Simulation summary

According to HSE06@PBE, the (11-20) surface of MgZnS2 [R3m] (3.9 Å film) has a calculated direct gap E_g,dir of 4.268 eV.

According to optB88-vdW, ordered Mg0.75Cd0.25S [C2/m] has a calculated bandgap of 1.8 eV.

According to GGA-PBEsol, a silicon atom occupying a boron lattice site (Si_B) in Al2InBSb4 [R3m] (1 in every 4 substituted) (remark: doubtful: it includes the strain energy of another functional's geometry) has a substitutional energy of -1.4 eV.

According to r²SCAN, LaSO [Cmce] has a cell volume per atom of 19 A^3/atom. As measured, it has a volume of 19.43 Å³/atom (diffraction).

At the GGA-PBE level, SnZrSrBaO6 [Pmmm] shows an electron effective mass m* of 0.40 mₑ.

According to GGA-PBEsol, MnGe [P213] has a max. atomic spin moment m_s of 2.072 μB. When it is measured, the ordered moment is 1.83 μB (B20 cubic, for Mn, 10 K, neutron powder diffraction).

At the LDA level, the (100) surface of W2CoB2 [Immm] (6.3 Å film) (remark: doubtful: it includes the strain energy of another functional's geometry) shows a surface formation energy of 4.4 J m-2.

According to RPBE, hafnium titanium nitride (HfTiN) [Cmmm] (remark: doubtful: it includes the strain energy of another functional's geometry) has an enthalpy of formation of -1.1 eV/atom.